Calculations on the Ti_Nb defect (site 3 of 4) in orthorhombic Ta3Nb5P8 (Amm2, No. 38) (1 in 10) with r²SCAN yield an a-axis lattice constant of 3.330 angstrom, a lattice parameter b of 6.657 angstrom, a cell length c of 22.91 angstrom, a mean dopant-site bond length (CN = 6) of 2.519 angstrom and a relative change in volume per atom of -0.227 %.
Calculations on monoclinic CaV2O6 (C2/m, No. 12) with GGA-PBEsol yield an a-axis lattice constant of 10.32 angstrom, a lattice parameter b of 3.621 angstrom, a cell length c of 7.171 angstrom and a conventional unit cell angle β of 102.5 degrees. When CaV2O6 (C2/m) is measured, a = 10.049, b = 3.671, c = 7.033 Å (powder XRD, on the paper's own axes).
Calculations on rhombohedral NiCuF6 (R-3, No. 148) with r²SCAN (remark: doubtful) yield an a-axis lattice constant of 4.815 angstrom, a cell length c of 12.96 angstrom, a ρ of 4.522 g/cc, a ⟨dNN⟩ of 1.836 angstrom and a shortest interatomic distance d_min of 1.824 angstrom.
With r²SCAN, we obtain for tetragonal LaRhPdP2 (P4/nmm, No. 129) an a-axis lattice constant of 4.274 angstrom, a cell length c of 9.562 angstrom, a ρ of 7.798 g/cc, a ⟨dNN⟩ of 2.568 angstrom and a shortest interatomic distance d_min of 2.362 angstrom.
Calculations on the Cu_Pt defect in fluorite-type PtSn2 (25% Cu) with r²SCAN yield an a-axis lattice constant of 6.480 angstrom, a mean dopant-site bond length (CN = 8) of 2.789 angstrom and a relative change in volume per atom of -0.198 %.
Calculations on the Br_Se defect (next to 2 Au and 1 Mn) in monoclinic MnAuSe4 (P2/m, No. 10) (25% Br) with GGA-PBEsol yield an a-axis lattice constant of 4.954 angstrom, a lattice parameter b of 3.609 angstrom, a cell length c of 7.101 angstrom, a mean dopant-site bond length (CN = 3) of 2.644 angstrom and a relative change in volume per atom of 1.431 %.
Calculations on triclinic MgGa2Se2Te2 (P1, No. 1) with r²SCAN yield an a-axis lattice constant of 5.966 angstrom, a lattice parameter b of 6.034 angstrom and a cell length c of 6.981 angstrom.
Calculations on the Sb_Ge defect (next to 2 C and 2 Ge) in tetragonal Ge4SiC (I-4m2, No. 119) (1 in 20) with r²SCAN yield an a-axis lattice constant of 3.754 angstrom, a cell length c of 15.97 angstrom, a mean dopant-site bond length (CN = 4) of 2.484 angstrom and a relative change in volume per atom of 2.059 %.
With r2SCAN+D3(BJ), we obtain for the As_S defect in hexagonal W3MoS2Se6 (P-6m2, No. 187) (1 in 6) an a-axis lattice constant of 3.275 angstrom, a cell length c of 25.62 angstrom, a mean dopant-site bond length (CN = 3) of 2.526 angstrom and a relative change in volume per atom of -0.023 %.
Calculations on monoclinic Ag10In3SnSb2 (Pm, No. 6) with r²SCAN yield an a-axis lattice constant of 8.510 angstrom, a lattice parameter b of 4.287 angstrom and a cell length c of 9.256 angstrom.
With GGA-PBEsol, we obtain for the Fe_Co defect (site 5 of 7) in trigonal CoCu (P3m1, No. 156) (4.76% Fe) an a-axis lattice constant of 2.472 angstrom, a cell length c of 28.78 angstrom, a mean dopant-site bond length (CN = 12) of 2.483 angstrom and a relative change in volume per atom of 0.151 %.
Calculations on Al substituting for Sn (site 1 of 3) in La2Pd3ZnSn4 (C222) (1 in 12) with GGA-PBEsol yield an a-axis lattice constant of 6.351 angstrom, a lattice parameter b of 6.353 angstrom, a cell length c of 10.87 angstrom, a mean dopant-site bond length (CN = 4) of 2.544 angstrom and a relative change in volume per atom of -1.143 %.
Calculations on the Co_Cu defect in hexagonal delafossite YCuO2 (1 in 8) with HSE yield an a-axis lattice constant of 3.527 angstrom, a cell length c of 11.38 angstrom, a mean dopant-site bond length (CN = 2) of 1.797 angstrom and a relative change in volume per atom of 0.075 %.
With r²SCAN, we obtain for TaV2Ru (F-43m) an a-axis lattice constant of 6.128 angstrom.
With r²SCAN, we obtain for monoclinic Cu2ZnSnSe3Te (Cm, No. 8) an a-axis lattice constant of 8.232 angstrom, a lattice parameter b of 8.173 angstrom and a cell length c of 7.110 angstrom.
With r2SCAN+D3(BJ), we obtain for the P_S defect in 2H-TaS2 (1 in 16) an a-axis lattice constant of 3.327 angstrom, a cell length c of 11.94 angstrom, a mean dopant-site bond length (CN = 3) of 2.453 angstrom and a relative change in volume per atom of -0.846 %.
With r²SCAN, we obtain for tetragonal HfNi2Si2 (P4/nmm, No. 129) an a-axis lattice constant of 3.700 angstrom and a cell length c of 9.705 angstrom.
Calculations on Ag substituting for Ru (next to 8 Al, 2 Co, 1 Ni and 3 Ru) in Ru3CoNi2Al6 (Amm2) (1 in 6) with r²SCAN yield an a-axis lattice constant of 2.966 angstrom, a lattice parameter b of 5.959 angstrom, a cell length c of 17.21 angstrom, a mean dopant-site bond length (CN = 14) of 2.767 angstrom and a relative change in volume per atom of 1.390 %.
With r²SCAN, we obtain for tetragonal In3GaN4 (I-42m, No. 121) an a-axis lattice constant of 4.877 angstrom and a cell length c of 9.707 angstrom.
Calculations on orthorhombic VSe5 (Cmcm, No. 63) with r2SCAN+D3(BJ) yield an a-axis lattice constant of 3.570 angstrom, a lattice parameter b of 13.37 angstrom, a cell length c of 11.92 angstrom, a ρ of 5.204 g/cc, a ⟨dNN⟩ of 2.471 angstrom and a mean layer spacing of 6.683 angstrom.
With r²SCAN, we obtain for the Ta_Sc defect (site 2 of 2) in rhombohedral Y3ScO6 (R-3, No. 148) (1 in 4) an a-axis lattice constant of 9.469 angstrom, a cell length c of 10.95 angstrom, a mean dopant-site bond length (CN = 6) of 2.161 angstrom and a relative change in volume per atom of 0.228 %.
With r²SCAN, we obtain for hexagonal Ba2IrO6 (P63mc, No. 186) an a-axis lattice constant of 5.725 angstrom and a cell length c of 9.288 angstrom.
With r²SCAN, we obtain for rhombohedral Ti3Ni4 (R-3, No. 148) an a-axis lattice constant of 11.15 angstrom and a cell length c of 5.010 angstrom. Experimentally, it has a = 11.177, c = 5.058 Å (293 K, diffraction).
Calculations on the Ge_As defect (site 1 of 2) in tetragonal In8N3As5 (I-4m2, No. 119) (1 in 10) with r²SCAN yield an a-axis lattice constant of 8.021 angstrom, a cell length c of 11.46 angstrom, a mean dopant-site bond length (CN = 4) of 2.616 angstrom and a relative change in volume per atom of 0.039 %.